Sr3TiMoO7 (I4mm) / DFT-PBE / average volume per atom: 13 Å³ per atom
Cd5MnS5Se (No. 156), 0.5 GPa / r2SCAN+rVV10 / average volume per atom: 25 Å³ per atom
NbSSe (No. 186), 1 GPa / vdW-DF-C09 / average volume per atom: 20 Å³ per atom
Ge3Hf3N8 (No. 174), -2% (0001) biaxial strain / DFT-PBEsol / average volume per atom: 14 Å³ per atom
CoAl2 (No. 164) / DFT-PBE / average volume per atom: 14 Å³ per atom
AlB7N8 (No. 42) / PBE+D3(BJ) / average volume per atom: 9 Å³ per atom
ZrNb5CN5 (P4mm), -1.6% uniaxial strain along [001] / DFT-PBEsol / average volume per atom: 11 Å³ per atom
orthorhombic tridymite (SiO2) (No. 20) / r2SCAN+D3(BJ) / average volume per atom: 14 Å³ per atom; vs lab value: volume = 15.08 Å³/atom (diffraction)
ZnSiN2 (No. 187) / PBE+D3 / average volume per atom: 12 Å³ per atom
GaAlNAs (P3m1) / DFT-PBEsol / average volume per atom: 16 Å³ per atom
CoFe (No. 166), ε_[0001] = -1.5%, uniaxial / DFT-PBEsol / average volume per atom: 11 Å³ per atom; vs lab value: unstrained CoFe (Pm-3m): volume = 11.66 Å³/atom (diffraction)
PtCoNiPdSi8 (No. 160) / PET-OMat-S (machine-learned potential) / average volume per atom: 15 Å³ per atom
InAl6PAs6 (No. 44) / DFT-PBE / average volume per atom: 24 Å³ per atom
Ag3In3Bi2 (No. 6), 1.5 GPa / DFT-r2SCAN / average volume per atom: 24 Å³ per atom
PtAgCuAl (No. 47), -1% (001) biaxial strain / PET-MAD-S 1.6 (machine-learned potential) / average volume per atom: 14 Å³ per atom
2H-GaP, ε_[11-20] = +1.6%, uniaxial / r2SCAN+D4 / average volume per atom: 20 Å³ per atom; vs lab value: unstrained GaP (F-43m): volume = 20.24 Å³/atom (diffraction)
MgFe12Cd12Al4 (No. 217) / DFT-PBE / average volume per atom: 17 Å³ per atom
rock-salt PbTe (Fm-3m), at 1.5 GPa / RPBE / average volume per atom: 35 Å³ per atom; vs lab value: PbTe (Fm-3m) at ambient pressure: volume = 29.18 Å³/atom (diffraction)
ordered Hf0.25Ti0.75Si (No. 47), ε_[010] = +1%, uniaxial / PET-OMAD-S (machine-learned potential) / average volume per atom: 15 Å³ per atom
BaSi6N8 (Imm2) / PET-OMat-S (machine-learned potential) / average volume per atom: 12 Å³ per atom
CoPtCu (No. 156) / EAM (force field) / average volume per atom: 12 Å³ per atom
K2PdCl6 (No. 225) / SevenNet-0+D3(BJ) (machine-learned potential) / average volume per atom: 25 Å³ per atom; vs lab value: volume = 24.86 Å³/atom (diffraction)
Nd2NiO4 (No. 139) / DFT-PBEsol / average volume per atom: 12 Å³ per atom; vs lab value: volume = 12.96 Å³/atom (diffraction)
Cs2SnClI5 (No. 107) / PET-OMat-S (machine-learned potential) / average volume per atom: 47 Å³ per atom